Computed values

HSE06@PBE gives BaCaHf2O6 [#121] (at p = 4.5 GPa) a theoretical minimum direct energy gap of 6.016 eV.
In experiments on unstrained TeZn (F-43m), the band gap is 2.26 eV. WC predicts that TeZn [#216] (+1.5% biaxial (110) strain at constant perpendicular cell length) has a theoretical minimum direct energy gap of 1.005 eV.